hexagonal Zr5Sn3C [P63/mcm, #193] / r2SCAN / lattice parameter a 8.482 angstrom / lattice parameter c 5.850 angstrom [lab value: a = 8.427, c = 5.8 Å (diffraction)]
B-doped wurtzite AlN with B on 25% of cation sites, filling adjacent (0001) planes one after another, stress-free, Al36B12N48 cell / LDA (remark: not checked against measurements) / lattice parameter a 3.074 angstrom / lattice constant c 4.699 angstrom
B-doped anatase TiO2 with 2 B substituting for Ti and 1 oxygen vacancy per 16 formula units, lowest arrangement found, stress-free, space group P-1, the ideal anatase cell's axes a ≤ b / PBEsol (remark: not checked against measurements) / lattice parameter a 3.759 angstrom / b lattice parameter 3.796 angstrom / lattice parameter c 9.659 angstrom / volume per f.u. 34.45 Å3 / largest absolute difference between a cell angle and 90° 1.0 degrees
SrNiGe2 [Cmcm], axes c < a < b / r2SCAN / lattice parameter a 4.406 angstrom / b-axis lattice constant 17.157 angstrom / lattice parameter c 4.176 angstrom [lab value: a = 4.429, b = 17.42, c = 4.2 Å (single crystal, single-crystal X-ray diffraction, on the paper's own axes)]
TiO2 (rutile), (110) film at +0.5% biaxial strain, space group Imma, the ideal rutile cell's axes a ≤ b / r2SCAN+rVV10 (remark: not checked against measurements; its symmetry isn't settled) / lattice parameter a 4.590 angstrom / b lattice parameter 4.590 angstrom / lattice parameter c 2.965 angstrom / volume per f.u. 31.24 Å3 / largest absolute difference between a cell angle and 90° 0.4 degrees
zinc blende AlN doped with 16.7% Ga on the cation sites, stress-free, one quasi-random Al40Ga8N48 cell / LDA / lattice parameter a 4.361 angstrom
AlN in the flat-layer P6_3/mmc-type hexagonal structure (planarity imposed), 6.25% of cation sites occupied by B, stress-free, one quasi-random Al45B3N48 cell / PBEsol (remark: not checked against measurements) / lattice parameter a 3.237 angstrom / lattice constant c 4.243 angstrom
polar orthorhombic (Pca21) HfO2 with Al on 12.5% of the cation sites and F on 6.25% of the anion sites, stress-free, one quasi-random Hf28Al4O60F4 cell / PBEsol (remark: not checked against measurements; a more distorted form of the stress-free polar phase is lower) / lattice parameter a 5.245 angstrom / unit-cell parameter b 4.971 angstrom / lattice constant c 5.034 angstrom
polar orthorhombic (Pca21) HfO2 with Sc on 6.25% of the cation sites and compensating vacancies on 1.56% of the O sites, (001) film at -1% biaxial strain, one quasi-random Hf30Sc2O63 cell / LDA (remark: not checked against measurements) / lattice parameter a 5.123 angstrom / unit-cell parameter b 4.927 angstrom / lattice constant c 5.043 angstrom
polar o-HfO2 with 6.25% of the cations replaced by Al and 1.56% of the O sites left vacant as compensation, (001) film at -1% biaxial strain, one quasi-random Hf30Al2O63 cell / LDA (remark: not checked against measurements) / lattice parameter a 5.115 angstrom / unit-cell parameter b 4.909 angstrom / lattice constant c 5.020 angstrom
polar o-ZrO2 with 6.25% of the cations replaced by Ba and 3.12% of the O sites left vacant as compensation, (001) film at -2% biaxial strain, one quasi-random Zr30Ba2O62 cell / r2SCAN+rVV10 (remark: not checked against measurements) / lattice parameter a 5.209 angstrom / unit-cell parameter b 4.955 angstrom / lattice constant c 5.212 angstrom
Ta2AlC [P63/mmc] / r2SCAN / lattice parameter a 3.078 angstrom / lattice parameter c 13.936 angstrom [lab value: a = 3.07, c = 13.8 Å (MAX phase)]
wurtzite-type GaN with scandium on 41.7% of the cation sites, segregated to every second (0001) plane, stress-free, Ga28Sc20N48 cell / PBEsol / lattice parameter a 3.324 angstrom / lattice constant c 5.233 angstrom
wurtzite Al0.67Sc0.33N alloyed with La at 16.7% of the cation sites, (0001) film at +2% biaxial strain, one quasi-random Al24Sc16La8N48 cell / LDA (remark: not checked against measurements) / lattice parameter a 3.459 angstrom / lattice constant c 4.947 angstrom
perovskite polymorph of CaHfO3, (111) film at +2% biaxial strain, space group P21/c, pseudocubic axes a ≤ b ≤ c / PBEsol (remark: not checked against measurements) / lattice parameter a 3.990 angstrom / b lattice parameter 3.990 angstrom / lattice parameter c 4.021 angstrom / volume per f.u. 63.93 Å3 / mean metal–anion–metal bridging angle between octahedra 146.4 degrees / largest absolute difference between a cell angle and 90° 1.9 degrees
polar o-Hf0.5Zr0.5O2 with 3.12% of the cations replaced by Sr and 1.56% of the O sites left vacant as compensation, (001) film at -3% biaxial strain, one quasi-random Zr16Hf15SrO63 cell / r2SCAN+rVV10 (remark: not checked against measurements) / lattice parameter a 5.104 angstrom / unit-cell parameter b 4.895 angstrom / lattice constant c 5.194 angstrom